Calculated properties

| Crystal | Symmetry | Case | experimental value | Method | Average volume per atom [Å³/atom] |
|---|---|---|---|---|---|
| Sc₂AlGaSiO₈ | No. 8 | - | - | PBEsol | 10.4 |
| CoAuPb₄ | No. 97 | - | - | PBEsol | 23.3 |
| Ti₃Mn₁₂Sn | No. 8 | - | - | PBE | 12.5 |
| pyrite-type palladium disulfide | No. 205 | - | PdS2 (Pbca): volume = 18.99 Å³/atom (diffraction) | PBE | 17.6 |
| MnP-type PdGe | Pnma | -1% biaxial strain in the (010) plane | unstrained PdGe (Pnma): volume = 15.75 Å³/atom (diffraction) | PET-MAD-S 1.6 (machine-learned potential) | 16.1 |
| GaAlO₃ | No. 8 | - | - | PBEsol | 10.0 |
| WTiSi2 | Pm | - | - | PBEsol | 14.3 |
| ordered W₀.₂₅Mo₀.₇₅N | No. 156 | ordering with P3m1 symmetry, 12% of pairs unlike | - | LDA | 9.7 |